Computed values

Crystal  Symmetry  Case  expt.  Method  Remark  Result
calcium cyanamide (CaCN2)  No. 166  -  volume 14.54 Å³/atom (diffraction)  r²SCAN  -  V/N 14.6 Å³ per atom
FeSi-type ruthenium monosilicide  -  -  -  LDA  -  V/N 12.7 Å³ per atom
strontium nitride chloride (Sr2NCl)  No. 166  -  volume 22.81 Å³/atom (diffraction)  vdW-DF2  -  V/N 24.4 Å³ per atom
AlBPSb  P3m1  -  -  GGA-PBEsol  -  lowest zone-center optical phonon frequency (negative if imaginary) 84.69 cm^-1
hcp tin  No. 194  -  -  revPBE  doubtful: it includes the strain energy of another functional's geometry  energy relative to the β-Sn phase 19.10 meV/atom
SnAg2Pd  No. 225  -  -  PET-MAD-S 1.6 (machine-learned potential)  without LO-TO splitting  highest-frequency Γ mode without LO–TO splitting 148 cm^-1
ordered Ge0.25Si0.75  No. 156  uniaxial [0001] strain of -1.5%  -  Tersoff (force field)  -  V/N 20.5 Å³ per atom
AlB2-type tantalum diboride  -  uniaxial [11-20] strain of -2.4%  unstrained TaB2 (P6/mmm): resistivity 14 μΩ cm (295 K, handbook value)  r²SCAN  -  intrinsic resistivity at 300 K 11.7 uOhm cm
VWN2  No. 187  -  -  GGA-PBE  -  V/N 9.5 Å³ per atom
3C-germanium carbide  -  -  -  LDA  doubtful: it includes the strain energy of another functional's geometry  enthalpy of mixing ΔH_mix with respect to pure Fd-3m germanium and Fd-3m carbon 440.3 meV/atom
L12 InPt3  -  -  -  r²SCAN  -  density of states within about 0.2 eV of the Fermi energy 0.725 states/eV per atom; Fermi velocity averaged over the Fermi surface 4.133 10⁵ m/s; orientationally averaged unscreened plasma frequency 5.014 eV; orientation-averaged ρλ product 9.647 10⁻¹⁶ Ω m²
vacancy-ordered double perovskite rubidium hexachlorotitanate  -  -  -  LDA  -  theoretical bandgap energy 1.93 eV